| Compound | Space group | System | Functional | Calculated energy band gap [eV] | measured |
|---|---|---|---|---|---|
| BaAs2P | C2/m | - | HSE06 hybrid DFT | 0.34 | - |
| Y2Ge2O7 | P21/c | - | DD-RSH-CAM with spin-orbit coupling | 7.74 | - |
| monoclinic Ga2O3 | - | spin-unpolarized | r2SCAN meta-GGA | 3.02 | Ga2O3 (β, C2/m): band gap 4.6 eV |
| CaBa2P2 | P21/c | - | r2SCAN+rVV10 | 1.76 | - |
| Y5Pb3 | P63/mcm | - | r2SCAN meta-GGA | 0.00 | - |
| α-TaBiO4 | - | - | HSE06 hybrid DFT | 4.46 | TaBiO4 (P-1): band gap 3.06 eV (powder, UV-vis diffuse reflectance) |
| PbAl2O4 | Ama2 | - | an optimally tuned hybrid with spin-orbit coupling | 6.11 | - |
| MoLu2O6 | C2/c | - | r2SCAN meta-GGA | 2.05 | - |
| CdIn2GeN4 | I-42m | - | QSGW | 1.79 | - |
| Mo3Ti | Immm | - | r2SCAN meta-GGA | 0.00 | - |
| Ga2InN3 | Cmc21 | - | HSE06 hybrid DFT | 2.16 | - |
| Nb2Ti2BaO6 | P4/mmm | - | r2SCAN meta-GGA | 0.00 | - |
| 8H-ZnS | P63mc | - | HSE06 hybrid DFT | 3.39 | band gap 3.83 eV (8H) |
| HfSc4N5 | Immm | - | r2SCAN meta-GGA | 0.00 | - |
| BiGeTe3 | P-31m | - | HSE06 hybrid DFT | 0.83 | - |
| monoclinic ZrO2 | - | - | HSE06 hybrid DFT | 5.21 | band gap 5.83 eV (monoclinic, direct) |